First-principles data

Fe4Co3Ni (Cmmm) / LDA (remark: doubtful: it includes the strain energy of another functional's geometry) / enthalpy of formation: 0.09 eV per atom
rhombohedral Al4P3As (R3m) / PBE / static dielectric constant: 10.7
elpasolite Cs2LiYCl6 (Fm-3m) / PBEsol / electron effective mass: 1.23 m_0
CoNiCuSn (P21/m), +0.75% uniaxial strain along [001] / PBE / longest center-to-vertex distance in the Ni coordination polyhedron: 2.934 Å / strain averaged over the two transverse directions: -0.262 %
orthorhombic Ni5CoFe2 (Pmmm) / PBEsol / longest center-to-vertex distance in the Fe coordination polyhedron: 2.483 Å
NbNi9In2 (P4/mmm) / PET-OMat-S (machine-learned potential) / bulk elastic modulus: 171 GPa
Cd2ZnS2Se (Imm2), -1.2% uniaxial strain along [010] / PBEsol (remark: doubtful) / static dielectric constant: 10.1
SrPbZr2O6 (I-42m), -3% biaxial strain in the (001) plane / HSE03 / calculated E_gap: 4.26 eV
monoclinic GeSi5C5Sn (Cm) / MACE-MPA-0 (machine-learned potential) / V/N: 13.1 Å3/atom
MnP-type IrSi (Pnma) / PBE (remark: doubtful: it includes the strain energy of another functional's geometry) / enthalpy of formation: -0.67 eV per atom; vs experimental value: formation enthalpy -127.6 kJ/mol (powder, high-temperature mixing calorimetry)
cubic BiFeSrBaO6 (F-43m), under biaxial strain of +3.6% in the (001) plane / LDA (remark: not the ground state) / calculated E_gap: 0.00 eV
Ga3PAs2 (P3m1) / PET-MAD-S 1.6 (machine-learned potential) / V/N: 21.9 Å3/atom
beta-tin Si (I4_1/amd), +3% axial strain in the [110] direction / MACE-MPA-0 (machine-learned potential) / V/N: 15.4 Å3/atom; vs experimental value: unstrained Si (Fd-3m): volume 20.02 Å³/atom (298 K, diffraction)
hexagonal AlCdZr4C2 (P-6m2) / MACE-MPA-0 (machine-learned potential) / enthalpy of formation: -0.64 eV per atom
tetragonal NiCoFe2 (P4/mmm), +1% biaxial strain parallel to (001), zero out-of-plane strain / LDA / density of states within about 0.2 eV of the Fermi energy: 1.342 states/eV per atom / electron spin polarization in an energy window around E_F: -76.98 % / maximum atom-resolved spin moment: 2.669 μB
B2 AlRh (Pm-3m) / PBE / density of states within about 0.2 eV of the Fermi energy: 0.291 states/eV per atom / mean magnitude of the group velocity on the Fermi surface: 5.494 10⁵ m/s / shear modulus (VRH average): 93.38 GPa / aggregate Young's modulus Y (VRH): 241.2 GPa / second-order elastic constant C11: 286.6 GPa / second-order elastic constant C44: 113.0 GPa